CHKN4O (P21/c): calculated and measured properties

### Volume
| source | value | notes |
|---|---|---|
| r2SCAN+rVV10 | 12.26 Å³/atom | calculated |
| expt. | 13.24 Å³/atom | 298 K, diffraction |